First-principles data

| Crystal | Space group | Case | measured | Theory | Result |
|---|---|---|---|---|---|
| hexagonal BaLi₂ | P6/mmm, #191 | on the lattice of BaAu2 | - | r2SCAN | density of states within about 0.2 eV of the Fermi level 0.645 states/eV per atom; mean Fermi velocity 4.300 10⁵ m/s |
| body-centered cubic V | - | - | plasma energy = 4.9 eV (295 K, Drude fit) | LDA | density of states within about 0.2 eV of the Fermi level 1.678 states/eV per atom; mean Fermi velocity 4.217 10⁵ m/s; Drude plasma energy (mean over directions) 8.767 eV; resistivity times mean free path, ρλ (mean over directions) 3.236 10⁻¹⁶ Ω m² |
| TiNi4Al | F-43m | -1.6% biaxial strain in the (001) plane | - | PBEsol | density of states within about 0.2 eV of the Fermi level 0.849 states/eV per atom; energy relative to the unstrained cell 5.884 meV/atom; mean in-plane stress, positive in tension -4.663 GPa |
| monoclinic Mn₂Ge₂Se₃Te | Pm, #6 | - | - | rev-vdW-DF2 | density of states within about 0.2 eV of the Fermi level 0.274 states/eV per atom; spin polarisation near the Fermi level -15.89 %; largest spin moment on one atom 4.262 μB |
| NiFe | R-3m | - | Fe0.5Ni0.5 (alloy, Fm-3m): ordered moment = 2.54 μB (single crystal, for Fe, 300 K, disordered, neutron scattering) | PBEsol | density of states within about 0.2 eV of the Fermi level 0.914 states/eV per atom; spin polarisation near the Fermi level -60.90 %; largest spin moment on one atom 2.530 μB |
| TiMo3CN3 | P3m1 | +0.8% biaxial strain in the (0001) plane | - | LAK | density of states within about 0.2 eV of the Fermi level 0.322 states/eV per atom |
| orthorhombic Ag₅NiSn₂ | Pmm2, #25 | +2% uniaxial strain along [100] | - | LDA | density of states within about 0.2 eV of the Fermi level 0.352 states/eV per atom; uniaxial stress, positive in tension 2.189 GPa |
| rhombohedral GaSbSe₃ | R3m, #160 | at 8 GPa | - | r2SCAN | density of states within about 0.2 eV of the Fermi level 0.457 states/eV per atom |